{"formula": "lanthanum cobalt silicide LaCoSi", "sg": "P4/nmm, no. 129", "case": "(100) surface plane, film 6.0 angstroms in thickness", "xc": "PBEsol", "workfunction [eV]": 2.95, "experiment": "LaCoSi (P4/nmm): work function = 2.7 eV"}
{"formula": "Ga2AsI", "sg": "Cm, no. 8", "case": "isolated sheet, N = 2 layers", "xc": "r2SCAN+D3(BJ)", "density of states within about 0.2 eV of the Fermi energy [states/eV per atom]": 0.118}
{"formula": "MgCdZnO3", "sg": "P3m1", "case": "neutral Cd vacancy, 24-atom cell", "xc": "PBE+D3", "net μ_spin per cell [μB]": 2, "highest spin magnetic moment among all atomic sites [μB]": 0.260}
{"formula": "nickel cobalt silicide NiCo2Si6", "sg": "P-3m1, no. 164", "case": "(11-20) surface plane, film 5.6 angstroms in thickness", "xc": "SevenNet-l3i5 (machine-learned potential)", "surface formation energy [J/m^2]": 1.56}
{"formula": "SnO2", "sg": "P63mc", "case": "sheet, 5 layers", "xc": "LDA", "conduction-band effective mass [m₀]": 0.26}
{"formula": "Al4PSbAs2", "sg": "I-4", "case": "neutral Sb-on-P antisite, 32-atom cell, from the pure elements", "xc": "PBEsol+D3(BJ)", "remark": "doubtful: it includes the strain energy of another functional's geometry", "E_f [eV]": 0.87}
{"formula": "PdRu3", "sg": "Pm-3m", "case": "(111) surface, 13.1 Å film", "xc": "r2SCAN+rVV10", "workfunction [eV]": 5.15}
{"formula": "ZnGeN2", "sg": "P3m1, no. 156", "case": "Fe_Ge, sublattice concentration 1/9", "xc": "LDA", "remark": "doubtful: it includes the strain energy of another functional's geometry", "ΔE_sub [eV]": 0.96}